Computed values

HSEsol run on SrMgF4 [P21] finished: computed min. direct gap = 9.09 eV
HSEsol run on Ba2SmInSe5 [Cmc21] (remark: 4f levels left out) finished: computed min. direct gap = 1.94 eV
mTASK run on rock-salt manganese monoxide, on the r2SCAN+U structure finished: computed min. direct gap = 3.62 eV
PBE0 run on MoBr3 [Pmmn] finished: computed min. direct gap = 3.77 eV
r2SCAN meta-GGA run on α-strontium aluminate finished: computed min. direct gap = 5.00 eV; vs expt.: optical gap 6.5 eV (onset of fundamental absorption in VUV spectra)
r2SCAN0 run on KNbO3 [Pm-3m] finished: computed min. direct gap = 4.64 eV
DFT (PBEsol) run on Cs2NaBiCl6 [Fm-3m] finished: computed min. direct gap = 3.83 eV
B3LYP run on monoclinic KEuPSe4 [P21/m], on the r2SCAN+rVV10 structure finished: computed min. direct gap = 1.76 eV; vs expt.: band gap 1.88 eV
HSE06+D3 run on clinopyroxene calcium magnesium metasilicate finished: computed min. direct gap = 7.20 eV
HSE06 hybrid DFT run on monoclinic FePS3 (iron phosphorus trisulfide) [C2/m] finished: computed min. direct gap = 2.68 eV
r2SCAN meta-GGA run on cubic NaBrO3 (sodium bromate) [P213] finished: computed min. direct gap = 5.19 eV
vdW-DF2 run on Na2Ga2GeS6 [Fdd2] finished: computed min. direct gap = 2.00 eV; vs expt.: band gap 3.1 eV
DD-r2SCANH with spin-orbit coupling run on sanmartinite (zinc tungstate), on the r2SCAN structure finished: computed min. direct gap = 5.07 eV
vdW-DF-cx run on vacancy-ordered double perovskite cesium hexaiodotellurate finished: computed min. direct gap = 1.50 eV
r2SCAN0 run on monoclinic Ba3Ta2Se9 [P21/c], on the r2SCAN+rVV10 structure finished: computed min. direct gap = 2.78 eV; vs expt.: band gap 1.6 eV (monoclinic Ba3TM2Se9 type, powder, 298 K, UV-vis diffuse reflectance)
B3LYP run on cubic perovskite calcium titanium oxide finished: computed min. direct gap = 4.16 eV; vs expt.: CaTiO3 (orthorhombic perovskite, Pnma): smallest direct gap 3.5 eV (Gamma-Gamma, approximate)